Within rigid-ion Morse (force field), lithium niobate-type ZnGeO3 (under uniaxial strain of -1% in the [11-20] direction) is found to have a V/N of 9 Å^3/atom. Within PBEsol, Si2Ge3C (Imm2) (+0.75% [010]/[100] shear strain) is found to have a lowest zone-center optical phonon frequency (negative if imaginary) of 88.72 cm⁻¹. Ti2N (R-3m) was studied in HSE06 (remark: doubtful: it includes the strain energy of another functional's geometry), where its heat of formation equals -1.3 eV atom⁻¹. In the lab, Ti2N (P42/mnm) shows a formation enthalpy of -397.4 kJ/mol (handbook value quoted as experimental). Within PBEsol, TaSi2C3 (P3m1) (remark: without LO-TO splitting) is found to have a highest Γ-point phonon frequency of 785 cm⁻¹. Within HSE06, LaPt2Cu (Cmmm) is found to have a V/N of 18 Å^3/atom. La2AuAl7 (P-4m2) was studied in PBEsol, where its near-Fermi-level density of states (DOS, window half-width ≈ 0.2 eV) equals 0.285 states/eV per atom. Al (under uniaxial strain of -2.4% in the [111] direction) was studied in PBEsol, where its near-Fermi-level density of states (DOS, window half-width ≈ 0.2 eV) equals 0.379 states/eV per atom, its Fermi-surface average of v_F equals 14.90 10⁵ m/s, its direction-averaged ω_p equals 12.46 eV, its basal-plane Drude plasma energy ħω_p equals 12.63 eV, its Drude ħω_p (c-axis component) equals 12.11 eV and its direction-averaged ρλ equals 4.952 10⁻¹⁶ Ω m². As measured, unstrained Al (Fm-3m) has a plasma energy of 15.2 eV (from fit of measured dielectric function to free-electron model, optical), a plasma energy of 15 eV and a product of resistivity and mean free path of 7.6 10⁻¹⁶ Ω m² (single crystal, by Fuchs' model, residual resistivity against thickness). Within HSE06, Na3VH6 (R-3) (keeping the Na3CrH6 lattice) (remark: doubtful: the run may have ended in a false, metastable or unconverged electronic or spin state) is found to have a lowest zone-center optical phonon frequency (negative if imaginary) of -1396 cm⁻¹. Within MEAM (force field), Pt3Al (Pm-3m) (+1.6% biaxial strain in (110), no Poisson relaxation) (remark: without LO-TO splitting) is found to have a highest Γ-point phonon frequency of 340 cm⁻¹. MgHgTe2 (Pmn2_1) (P = 3 GPa) was studied in PBEsol, where its lowest zone-center optical phonon frequency (negative if imaginary) equals 11.37 cm⁻¹. SnGe3Si6 (Imm2) (biaxially strained by -1.5% in the (100) plane) was studied in r2SCAN, where its V/N equals 22 Å^3/atom. Within r2SCAN, Pt2Cu2AsPS4 (Cm) is found to have a ρ_calc of 7.321 g/cm3, a ⟨d_NN⟩ of 2.251 Å, a cell parameter a of 15.76 Å, a cell parameter along the b axis of 3.726 Å, a cell parameter along the c axis of 5.805 Å and a lattice angle β of the conventional cell of 90.39 °. Within optB88-vdW, 1T-HfS2 (P-3m1) (P = 1 GPa) (remark: without LO-TO splitting) is found to have a highest Γ-point phonon frequency of 339 cm⁻¹. Experimentally, HfS2 (P-3m1) at ambient pressure has a highest zone-centre phonon of 336 cm⁻¹ (single crystal, Raman scattering). Within MEAM (force field), delta-Pd2Al3 is found to have a lowest zone-center optical phonon frequency (negative if imaginary) of 90.45 cm⁻¹. Within r²SCAN0, wurtzite-derived Zn3MoN4 (biaxially strained by -2% in the (001) plane) is found to have a calculated minimum direct band gap of 4.531 eV. Zn3CdHg2Se4Te2 (Cm) was studied in r²SCAN+rVV10, where its energy relative to the composition-weighted average of Cd2HgSe2Te and Zn2HgSe2Te in their P3m1 forms equals 8.377 meV per atom. MgPbHg2S4 (I-42m) was studied in GLLB-SC, where its calculated minimum direct band gap equals 2.325 eV. Within r2SCAN, NbV3CN3 (P3m1) (on the lattice of NbW3CN3) is found to have a ⟨d_NN⟩ of 2.163 Å and a mean distance between the vanadium site and the 6 closest atoms of 2.168 Å. LiCaRuGa3 (R3m) (biaxially strained by +1.5% in the (0001) plane) was studied in r2SCAN (remark: without LO-TO splitting), where its highest Γ-point phonon frequency equals 355 cm⁻¹. KPbIrH6 (P3m1) was studied in r2SCAN, where its CBM effective mass equals 0.72 m_e. Within PBEsol, V2RhSi2 (P4/mbm) (on the lattice of Ti2RhSi2) is found to have a near-Fermi-level density of states (DOS, window half-width ≈ 0.2 eV) of 0.720 states/eV per atom, a DOS spin polarization near E_F of 29.45 % and a largest on-site spin moment of 0.667 Bohr magnetons. Al5As3Sb2 (R3m) was studied in PBEsol, where its compression modulus equals 63 GPa. Within vdW-DF2, Se (C2/m) (P = 4 GPa) is found to have a lowest zone-center optical phonon frequency (negative if imaginary) of -113.8 cm⁻¹. PbHg2ZnTe2S2 (Pmm2) was studied in r2SCAN, where its average distance from S to its 4 nearest neighbors equals 2.651 Å.